Simulation summary

r²SCAN+rVV10 gives ZrSe (I41md) a mass density of 7.08 g/cm3, a ΔE vs. competing phases of 18 meV/atom, an atomisation energy per atom of 5.92 eV atom⁻¹ and an electronic DOS g(E$_{F}$) of 0.01 per eV per atom.

r²SCAN+rVV10 predicts that K3SbO3 (P213) has a mean atomic volume of 20.2 Å3/atom. Experiment gives K3SbO3 (P213) a volume of 20.81 Å³/atom (293 K, diffraction).

r²SCAN+rVV10 predicts that tetragonal Hg1 P4 Sn2 Zn1 (No. 82) has a mass density of 5.50 g/cm3, a ΔE vs. competing phases of 25 meV/atom and an atomisation energy per atom of 3.07 eV atom⁻¹.

r²SCAN predicts that TaMo5HTe6Se2 (P31) has a bulk modulus of 33 GPa.

HSE06 gives monoclinic Ge1 Nb2 Te4 (No. 14) a calculated E$_{g}$^dir of 0.51 eV and a bandgap calculated with spin–orbit coupling (SOC) of 0.18 eV.

r²SCAN predicts that a (01$\bar{1}$3)-oriented surface of trigonal As12 Ga23 P11 Si2 (No. 156) (remark: may be polar) has a surface energy of 0.95 J/m².

r²SCAN predicts that tetragonal N36 Th35 (No. 123) has a surface energy for the energetically favored orientation and termination of 1.11 J/m² and a work function ϕ of the energetically favoured termination of the easiest-to-form crystal face of 2.32 eV.

r²SCAN+rVV10 predicts that hexagonal Cs3 Hf12 N16 (No. 174) (remark: with most of the surface rearranged) has a degree of elongation of the equilibrium particle shape of 1, a Wulff shape flatness of 4.23, a percentage area of the main crystallographic form in the equilibrium habit of 70 %, a Wulff-averaged surface energy of 0.80 J/m², a formation energy of a 5 nm nanoparticle of -1.560 eV atom⁻¹ and an equilibrium crystal shape (ECS) sphericity Ψ of 0.64.

HSE06 predicts that tetragonal Cu1 Li1 Mg1 S4 Sn1 (No. 82) has a net magnetic moment μ of 0.00 μB per atom.

HSE06 gives triclinic Ba1 Bi1 O3 (No. 2) a calculated band-gap energy of 1.10 eV.

PBEsol gives a (10$\bar{1}$0)-oriented surface of trigonal Bi18 C1 In5 Zr30 (No. 162) a surface energy of 1.10 J/m².

r²SCAN+rVV10 predicts that rhombohedral O28 Re1 S4 Sb5 (No. 146) has a calculated band-gap energy of 1.96 eV.

r²SCAN+rVV10 predicts that tetragonal Cs1 Fe1 Te2 (No. 140) has a site magnetic moment (max.) of 3.50 μB, a saturation magnetisation μ_0M_s of 0.00 T and a lowest energy among non-FM spin configurations, referenced to FM of -334 meV per magnetic atom.

r²SCAN predicts that orthorhombic Ga2 O5 Sr2 (No. 46) has a net magnetic moment μ of 0.00 μB per atom.

r²SCAN+rVV10 predicts that Mg1 O1 (remark: or more) has a minimum CB to CB+1 separation ΔE$_{min}$ around the CBM of 5.00 eV and an energy separation to the next conduction band at the CBM of 5.00 eV.

r²SCAN gives MgHf4N2S4 (P2/m) a modulus of rigidity (G) of 70 GPa and an elastic modulus of 173 GPa.

LDA predicts that the (10-10) surface of Sc6RuTe2 (P-62m) has a surface energy of 0.96 J/m².

r²SCAN+U gives the (101) surface of CdV7F16 (Immm) (remark: may be polar) a surface energy of 0.77 J/m².

the study of a defect in HSE06 (on r²SCAN's structures) predicts that lanthanum substituting for barium in tetragonal Ba2 Mo1 O8 W1 (No. 82) has a HSE06 dopant donor ionization energy E$_{C}$ − E$_{D}$ of 0.75 eV and a HSE06 depth of the defect's deepest level from the nearer band edge of 0.75 eV.

r²SCAN gives a (100)-oriented surface of tetragonal Fe4 P2 Y1 (No. 136) a work function of 4.51 eV.

r²SCAN gives tetragonal Ba4 O12 Ti3 Zr1 (No. 107) a ΔH$_{f}$ of -3.45 eV atom⁻¹.

r²SCAN predicts that a (100)-oriented surface of cubic Rh1 Sb1 Se1 (No. 198) has a surface energy of 0.98 J/m².

r²SCAN gives Zn2P2O7 (C2/c) a mass density of 4.15 g/cm3, a ΔE vs. competing phases of 6 meV/atom and an atomisation energy per atom of 4.87 eV atom⁻¹. As measured, Zn2P2O7 (C2/c) has a density of 4.1 g/cm³ (α, directly measured density).

r²SCAN gives a (010)-oriented surface of orthorhombic Cu1 Ga2 N4 P1 (No. 31) a surface energy of 1.62 J/m².